AlB4N3P2 (R3m, No. 160) / GW (G0W0 from HSE06) / calculated smallest direct gap: 2.804 eV / median energy of the optical transitions: 9.213 eV
C6H10INO2 (P-1), at 2 GPa / HSE06+D3(BJ) / calculated smallest direct gap: 5.002 eV
C10H2I2O2S2 (C2/c, No. 15) / DD-r2SCANH / calculated smallest direct gap: 2.105 eV
Sr2ScTaO6 (P4/mmm) / DFT-LDA / calculated smallest direct gap: 1.337 eV
Se3Te2 (Cc, No. 9) / DD-r2SCANH / calculated smallest direct gap: 1.533 eV; vs expt.: Te0.4Se0.6 (alloy, P3121): band gap 1.25 eV (film, transmittance and reflectance)
NaLiZnS2 (P3m1, No. 156), (0001)-plane biaxial strain: +1.5% / WC / calculated smallest direct gap: 1.623 eV; vs expt.: unstrained NaLiZnS2 (alloy, P-3m1): band gap 3.41 eV (UV-Vis transmission)
KRhS2 (R3m, No. 160) / HSEsol+SOC / calculated smallest direct gap: 2.359 eV / hole mass (harmonic mean over directions): 1.309 m_e
C5H3Cl2N (Fmm2) / optB88-vdW / calculated smallest direct gap: 3.878 eV
Pb4SnS3Se2 (I4/mmm, No. 139), -1% [110] uniaxial strain / N12 / calculated smallest direct gap: 0.233 eV
C4H6 (C2/m), -2.25% biaxial strain in the (001) plane / DFT-LDA / calculated smallest direct gap: 4.682 eV
C12H9NOS2 (P21/c, No. 14) / DD-r2SCANH / calculated smallest direct gap: 4.665 eV
CsK2TlCl4 (P2/m, No. 10) / SCAN / calculated smallest direct gap: 4.489 eV